Simulation summary

Within r2SCAN+rVV10, monoclinic MgZnBeS3 (No. 8) is found to have a V/N of 17 Å3/atom.
Within r2SCAN, orthorhombic TiMo3Sn2 (No. 25) is found to have a V/N of 21 Å3/atom.
Within r2SCAN, monoclinic GaGeSi2N5 (No. 8) is found to have a V/N of 10 Å3/atom.
orthorhombic ScSiF7 (No. 74) was studied in r2SCAN+U+rVV10, where its V/N equals 13 Å3/atom.
monoclinic Na2GaBO4 (No. 14) was studied in r2SCAN, where its V/N equals 11 Å3/atom.
C14 Laves phase UNi2 was studied in r2SCAN, where its V/N equals 14 Å3/atom. In the lab, it shows a volume of 14.69 Å³/atom (diffraction).
Within r2SCAN, K4BN2Cl (P21/c) is found to have a V/N of 24 Å3/atom.
rhombohedral Cu3Si3B2 (No. 166) was studied in r2SCAN, where its V/N equals 14 Å3/atom.
Within r2SCAN+rVV10, rhombohedral scandium(III) telluride (No. 148) is found to have a V/N of 30 Å3/atom. Measurements on Sc2Te3 (Fddd) find a volume of 29.41 Å³/atom (298 K, diffraction).
Within r2SCAN, Sc2AlN3 (Pmn21) (no spin) is found to have a V/N of 11 Å3/atom.
monoclinic copper(III) oxide (No. 12) was studied in r2SCAN, where its V/N equals 10 Å3/atom.
hexagonal CaMo3P (No. 187) was studied in r2SCAN, where its V/N equals 19 Å3/atom.
Within r2SCAN, orthorhombic Zn2HfO4 (No. 61) is found to have a V/N of 11 Å3/atom.
Within r2SCAN, tetragonal Sr5As2S2 (No. 115) is found to have a V/N of 31 Å3/atom.
Within r2SCAN, orthorhombic CaFe2ScN3 (No. 47) is found to have a V/N of 13 Å3/atom.
rhombohedral V12Ni3Ga4N4S (No. 146) was studied in r2SCAN, where its V/N equals 11 Å3/atom.
Within r2SCAN, rhombohedral MgZnAlNbO6 (No. 146) is found to have a V/N of 10 Å3/atom.
rhombohedral SrRu2SiBi2 (No. 166) was studied in r2SCAN, where its V/N equals 23 Å3/atom.
Within r2SCAN, Ta27Os18C26 (P3) is found to have a V/N of 12 Å3/atom.
monoclinic Cs2TeI4Cl2 (No. 12) was studied in r2SCAN, where its V/N equals 43 Å3/atom.
Within r2SCAN+U, monoclinic Mn2VO5 (No. 15) is found to have a V/N of 12 Å3/atom.
Within r2SCAN, W3CrPt8 (Pmmm) is found to have a V/N of 15 Å3/atom.
monoclinic CaY2NiO5 (No. 14) was studied in r2SCAN+U, where its V/N equals 13 Å3/atom.
Within r2SCAN+rVV10, hexagonal FrHgSb (No. 194) is found to have a V/N of 41 Å3/atom.
Within r2SCAN+U, GaV2O4 (C2/c) is found to have a V/N of 11 Å3/atom.
Within r2SCAN+rVV10, triclinic C16TeS2 (No. 2) is found to have a V/N of 12 Å3/atom.
Within r2SCAN, trigonal ordered Ba0.5Ca0.5PbSn (No. 164) is found to have a V/N of 34 Å3/atom.
Within r2SCAN, orthorhombic magnesium niobate (No. 60) (without spin polarization) is found to have a V/N of 11 Å3/atom. In experiments on MgNb2O6 (Pbcn), the volume is 11.31 Å³/atom (diffraction).
monoclinic Ag4TeO5 (No. 15) was studied in r2SCAN, where its V/N equals 14 Å3/atom.
Within r2SCAN+U, monoclinic Ca2MnVO4 (No. 10) is found to have a V/N of 12 Å3/atom.
Within r2SCAN+rVV10, monoclinic Bi2SnS5 (No. 12) is found to have a V/N of 24 Å3/atom.
Within r2SCAN+rVV10, NiSb2Te5 (C2/m) is found to have a V/N of 29 Å3/atom.